DFT results

MgZn2S2Se (#156), neutral vacancy on the zinc sublattice (VZn) (site 2 of 4), 48-atom simulation cell, with respect to the elemental phases by DFT (LDA) (remark: doubtful: it includes the strain energy of another functional's geometry) => formation energy 3.96 eV
AgCdGaTe2Se (#9) by PET-OMat-S (machine-learned potential) => transverse speed of sound in a polycrystal 1.633 km/s, elastic Debye temperature 173.3 K
K2SCl6 (#12) by DFT (LDA) (remark: doubtful: it includes the strain energy of another functional's geometry) => formation energy -1.25 eV/atom
Cs2In2As2O (C2/m) by DFT (LDA) => calculated band gap 0.77 eV
WCuAl (P3112) by DFT-PBEsol => volume 14.1 Å³/atom
In5Sb2PS3 (#25) by TM (remark: doubtful: it includes the strain energy of another functional's geometry) => formation energy -0.24 eV/atom
Ac2Cu2O5(110) surface (#12), 7.8 Å thick film by HISS => electron affinity 2.16 eV
TiS2 (#141), titanium-site aluminum (AlTi), 1 in every 8 substituted by SOGGA => calculated gap between filled and empty levels 0.000 eV
Eu2CN2Cl2 (#12) by PET-OMat-S (machine-learned potential) => formation energy -1.66 eV/atom
NbW3S4Se4 (#187), neutral vacancy on the sulfur sublattice (VS) (next to 3 W), 36-atom simulation cell by r2SCAN+rVV10 => mean outward shift of the defect site's first shell of neighbours -0.019 Å, largest shift of a host atom 0.029 Å
Th5Pb3 (#193), lead-site germanium (GePb), 1 in every 12 substituted by DFT-HSE06 => density of states within about 0.4 eV of the Fermi level 0.541 states/eV per atom
ordered Sc2Te0.75Se2.25 (#5) by DFT-r2SCAN => hole mass (harmonic mean over directions) 0.324 m_e, energy of mixing from Sc2Te3 and Sc2Se3 in the Fddd structure 17.21 meV/atom
TaTiAl2 (#123) by DFT-PBEsol => volume 16.1 Å³/atom
CaIrFeGe2 (I-4m2), (100) surface, 8.1 Å film by SOGGA => density of states within about 0.2 eV of the Fermi level 0.765 states/eV per atom, spin polarisation near the Fermi level -27.87 %, largest spin moment on one atom 2.247 μB
CaIn2As2O7 (#155), arsenic-site bismuth (BiAs), 1 in every 6 substituted by DD-RSH-CAM+SOC => calculated widest gap near the Fermi level 5.493 eV, calculated gap between filled and empty levels 5.493 eV
Pd3Cu2 (#139) by DFT-HSE06 => volume 13.8 Å³/atom
Sr2FeNbO6 (#225), iron-site cadmium (CdFe), 1 in every 4 substituted by optPBE-vdW => density of states within about 0.4 eV of the Fermi level 0.204 states/eV per atom, spin polarisation near the Fermi level 16.89 %, net spin moment of the cell 13.8 μB, largest spin moment on one atom 3.711 μB
Ag7Sn (#225), neutral tin antisite on the silver site (SnAg) (next to 10 Ag and 2 Sn), supercell size: 32 atoms, chemical potential limit: Sn-rich by PET-OMat-S (machine-learned potential) => formation energy 0.26 eV
ordered GaP0.5Sb0.5 (#1), neutral gallium antisite on the antimony site (GaSb) (site 1 of 2), 32-atom simulation cell by DFT-r2SCAN => mean outward shift of the defect site's first shell of neighbours -0.147 Å, largest shift of a host atom 0.241 Å
CuSbF6 (R-3) by EV93 => density of states within about 0.4 eV of the Fermi level 0.488 states/eV per atom, largest spin moment on one atom 0.074 μB
Bi2Sb2S3 (R-3m), Pb substituting for Sb, 1 in 8 by r2SCAN+D3(BJ) (remark: doubtful) => lattice constant c 40.01 Å
Te4O9 (#148), tellurium-site copper (CuTe) (6-fold site), 1 in every 8 substituted by r2SCAN+rVV10 (remark: doubtful: the moment doesn't fit the electron count, so bands are partly filled on this k-mesh) => calculated widest gap near the Fermi level 2.046 eV, calculated gap between filled and empty levels 0.000 eV
In3GaTe2Se2 (#6) by rVV10 => bulk modulus 25 GPa
hcp Co by DFT-r2SCAN => density of states within about 0.4 eV of the Fermi level 0.832 states/eV per atom, spin polarisation near the Fermi level -67.20 %, largest spin moment on one atom 1.795 μB [observed: ordered moment = 1.71 μB (powder, for Co)]